DFT results

DFT (PBEsol) predicts that the (010) surface of CdCuGe (space group Ima2) (12.7 Å film) has an E_vac − EF of 4.4 eV.

DFT (PBEsol) gives the (111) surface of NiAg3 (space group Pm-3m) (9.0 Å film) an E_vac − EF of 4.7 eV.

DFT-LDA predicts that a (10-10) film of Nb2C (about 8 Å thick, with Ti for the outermost Nb) (remark: doubtful) has an E_vac − EF of 2.6 eV.

DFT (PBEsol) gives the (10-10) facet of MgYAg (space group P-62m) (19.6 Å thick film) an E_vac − EF of 3.3 eV.

DFT (PBEsol) gives a slab model of the (110) surface of LaSe (lanthanum monoselenide) (t ≈ 8 Å, outermost La atoms replaced with Pb) an E_vac − EF of 3.7 eV.

Experiment gives the (111) surface of LaB6 (Pm-3m) a work function of 2.8 eV (single crystal, (111) face, 300 K, field-emission retarding potential). DFT (PBEsol) gives the (1 1 1) facet of LaB6 (lanthanum hexaboride) (space group Pm-3m) (11.9 Å thick film) an E_vac − EF of 4.1 eV.

Experimentally, Co (hcp, P63/mmc) has a work function of 5.1 eV ((0001) face, 300 K, photoemission). rSCAN gives the (0001) facet of dhcp cobalt (space group P63/mmc) (13.9 Å thick film) an E_vac − EF of 5.1 eV.

DFT (PBE) gives a neutral Sb vacancy in a sheet of BiSbSeTe2 (20-atom cell) (remark: doubtful: the cell, or its vacuum, may be too small for this result) an E_vac − EF of 5.1 eV.